Computed values

## tantalum silicide Ta<sub>2</sub>Si [I4/mcm], uniaxial [100] strain of +1.6%
r2SCAN results
volume: 16 Å³ per atom

## aluminum titanium oxide Al<sub>4</sub>Ti<sub>3</sub>O<sub>12</sub> [R-3]
MACE-MPA-0 (machine-learned potential) results
volume: 10 Å³ per atom

## Ta3MoC4 [I4/mmm]
PET-MAD-S 1.6 (machine-learned potential) results
volume: 11 Å³ per atom

## orthorhombic NiTiSi [Pnma]
CHGNet 0.3.0 (machine-learned potential) results
volume: 13 Å³ per atom
experiment: volume = 13.19 Å³/atom (diffraction)